First-principles data

At the r2SCAN+rVV10 level, CeMgSbN (space group P4/nmm) shows a mean atomic volume of 21.2 Å³ per atom.
According to r2SCAN+rVV10, CaGaP (space group Pnma) has a mean atomic volume of 21.5 Å³ per atom.
According to r2SCAN, TiOF (titanium(III) oxyfluoride) (space group No. 84) has a mean atomic volume of 11.4 Å³ per atom.
At the r2SCAN level, Gd2HfO5 (space group No. 63) shows a mean atomic volume of 16.0 Å³ per atom.
At the r2SCAN level, Ag15Pd2Sr2 (space group No. 166) shows a mean atomic volume of 19.6 Å³ per atom.
According to r2SCAN, B4CuLa2Ni4 (space group No. 12) has a mean atomic volume of 12.8 Å³ per atom.
According to r2SCAN, DyCu2Al (space group P63/mmc) has a mean atomic volume of 17.1 Å³ per atom.
According to r2SCAN+rVV10, Cs3NaS2 (space group Ibam) has a mean atomic volume of 36.1 Å³ per atom.
As measured, PtO (P42/mmc) has a volume of 12.34 Å³/atom (diffraction). According to r2SCAN, PtO (platinous oxide) (space group No. 131) has a mean atomic volume of 12.9 Å³ per atom.
According to r2SCAN, BaGeO6Te (space group No. 188) has a mean atomic volume of 14.6 Å³ per atom.
Experimentally, Lu2O3 (Ia-3) has a volume of 14.04 Å³/atom (diffraction). According to r2SCANh, Lu2O3 (lutetium sesquioxide) (space group No. 206) has a mean atomic volume of 13.9 Å³ per atom.
Measurements on Ga2S3 (Cc) find a volume of 21.34 Å³/atom (294 K, diffraction). At the r2SCAN level, monoclinic digallium trisulfide shows a mean atomic volume of 22.0 Å³ per atom.
According to r2SCAN, BaMn2O4 (space group P21/m) has a mean atomic volume of 13.9 Å³ per atom.
At the r2SCAN level, Ir3Zn5 (space group No. 38) shows a mean atomic volume of 13.8 Å³ per atom.
According to HSE06+D3, BaHP (space group No. 160) has a mean atomic volume of 23.4 Å³ per atom.
According to r2SCAN, Ag2CdGeTe4 (space group No. 82) has a mean atomic volume of 32.3 Å³ per atom.
At the r2SCAN+rVV10 level, ClCoSe (space group No. 12) shows a mean atomic volume of 18.8 Å³ per atom.
According to r2SCAN, MgZrO3 (magnesium zirconium trioxide) (space group No. 161) has a mean atomic volume of 11.5 Å³ per atom.
At the HSE06 level, Cd2S3Zn (space group No. 36) shows a mean atomic volume of 23.5 Å³ per atom.
In experiments on HfTe5 (Cmcm), the volume is 32.95 Å³/atom (diffraction). At the vdW-DF3-opt2 level, HfTe5 (hafnium pentatelluride) (space group No. 63) shows a mean atomic volume of 33.0 Å³ per atom.
At the r2SCAN level, CdMgSSe (space group No. 29) shows a mean atomic volume of 25.6 Å³ per atom.
According to r2SCAN+rVV10, Br4Cl3Nb3S (space group No. 156) has a mean atomic volume of 24.0 Å³ per atom.
At the r2SCAN level, Al2B2Rh3 (space group No. 65) shows a mean atomic volume of 11.4 Å³ per atom.
According to r2SCAN, langasite-type Ba3Fe3O14SbSi2 has a mean atomic volume of 14.5 Å³ per atom.
At the r2SCAN level, Ba3Bi2O9Pb (space group No. 12) shows a mean atomic volume of 16.3 Å³ per atom.
According to r2SCAN, SeTe4Zn5 (space group No. 156) has a mean atomic volume of 27.4 Å³ per atom.
Experiment gives LaNbO4 (C2/c) a volume of 13.95 Å³/atom (diffraction). At the HSEsol level, fergusonite lanthanum orthoniobate shows a mean atomic volume of 13.4 Å³ per atom.
At the r2SCAN level, Co2Ga3 (space group No. 164) shows a mean atomic volume of 13.5 Å³ per atom.
At the r2SCAN level, Lu2Ir3Si5 (space group Ibam) shows a mean atomic volume of 16.1 Å³ per atom.
In the lab, GaP (F-43m) shows a volume of 20.24 Å³/atom (diffraction). At the r2SCAN+rVV10 level, zinc-blende gallium monophosphide shows a mean atomic volume of 20.1 Å³ per atom.
As measured, Mg3As2 (Pn-3m) has a volume of 22.70 Å³/atom (diffraction). According to r2SCAN, trigonal trimagnesium diarsenide has a mean atomic volume of 21.2 Å³ per atom.
According to r2SCAN+rVV10, SiTe (silicon monotelluride) (space group No. 36) has a mean atomic volume of 28.7 Å³ per atom.